Formula; Symmetry; Case; Functional; Remark; Result; expt.
AgSn2; Pnnm, #58; -; r2SCAN; -; DOS near EF (about ±0.2 eV) 0.386 states/eV per atom; -
LaLuZrGa2; I-4m2; at 4 GPa; HSE06; -; volume per atom 23.9 Å3/atom; -
PbSn4S5; C2/m, #12; -; PET-MAD-S 1.6 (machine-learned potential); without LO-TO splitting; highest-frequency Γ mode without LO–TO splitting 211 1/cm; -
Ta5Rh; P4/mmm, #123; +2% biaxial strain in the (001) plane, other dimensions held; r2SCAN; without LO-TO splitting; highest-frequency Γ mode without LO–TO splitting 178 1/cm; -
TaAu2Cu; P4mm, #99; -; MS-PBEl; doubtful: it includes the strain energy of another functional's geometry; E_form -0.05 eV atom⁻¹; -
Li4Br2IClF4; Amm2, #38; -; HSE06; doubtful; hole effective mass mh* harmonically averaged over directions 1.024 m0; -
ordered AgGaSe0.5S0.5Te; P1, #1; -; r2SCAN; -; volume per atom 26.7 Å3/atom; -
CuAu-type copper indium sulfide; -; +3% biaxial strain in the (100) plane, other dimensions held; PBEsol; without LO-TO splitting; highest-frequency Γ mode without LO–TO splitting 278 1/cm; unstrained CuInS2 (I-42d): highest zone-centre phonon 328 cm⁻¹ (infrared spectroscopy)